Simulation summary

When the (11$\bar{2}$0) surface plane of ordered In$_{0.5}$Al$_{0.5}$Sb (#160) (9.1 Å thin film) is calculated with DFT-PBE, the computed smallest direct gap is 1.004 eV.

We ran DFT-PBEsol on the (11-20) surface of SnGe4STe4 (R3m) (4.2 Å film) and found that its computed smallest direct gap is 0.710 eV.

We ran HSE06@PBE on the (11$\bar{2}$0) surface plane of AsGa$_3$P$_2$ (#156) (5.9 Å thin film) and found that its computed smallest direct gap is 1.353 eV.

We ran DFT (LDA) on ordered Mg$_{0.5}$Zn$_{0.5}$Se (#160) and found that its computed smallest direct gap is 1.591 eV.

When the (100) surface plane of aluminium orthophosphate (AlPO$_4$) (#82) (10.1 Å thin film) is calculated with DFT-PBE, the computed smallest direct gap is 3.958 eV.

When cubic potassium tetrahydridoborate (#216) is calculated with hybrid DFT (HSE06), the computed smallest direct gap is 7.692 eV.

When the (100) surface plane of lithium calcium orthosilicate (Li$_2$CaSiO$_4$) (#121) (5.0 Å thin film) is calculated with DFT (LDA), the computed smallest direct gap is 3.441 eV.

We ran hybrid DFT (HSE06) on an isolated sheet of PtS$_2$Se$_2$Sn (#6) (1-layer-thick film) and found that its computed smallest direct gap is 2.117 eV.

When HfSSe (#12) is calculated with PBE+D3(BJ), the computed smallest direct gap is 0.656 eV.

We ran HSE06@PBE on an isolated sheet of SSeSn (#1) (1-layer-thick film) and found that its computed smallest direct gap is 2.122 eV.

In experiments on BN (hexagonal (h-BN), P63/mmc), the smallest direct gap is 6.4 eV (film, 300 K, photocurrent spectroscopy). We ran HSE06@PBE on a sheet of BN (Fmm2) (1 layer) and found that its computed smallest direct gap is 6.120 eV.

When SnF4 (I4/mmm) is calculated with HSE06@PBE, the computed smallest direct gap is 5.688 eV.

We ran PW91 on the (010) surface plane of wolframite indium orthotantalate (#13) (5.8 Å thin film) and found that its computed smallest direct gap is 2.687 eV.

When the (010) surface plane of Al$_2$As$_2$GaP (#44) (12.0 Å thin film) is calculated with LAK, the computed smallest direct gap is 2.261 eV.

When the (11$\bar{2}$0) surface plane of AlAsGaSb (#156) (6.3 Å thin film) is calculated with hybrid DFT (HSE06), the computed smallest direct gap is 1.519 eV.

When CaC2-type barium dioxide is calculated with HSE06@PBE, the computed smallest direct gap is 3.946 eV.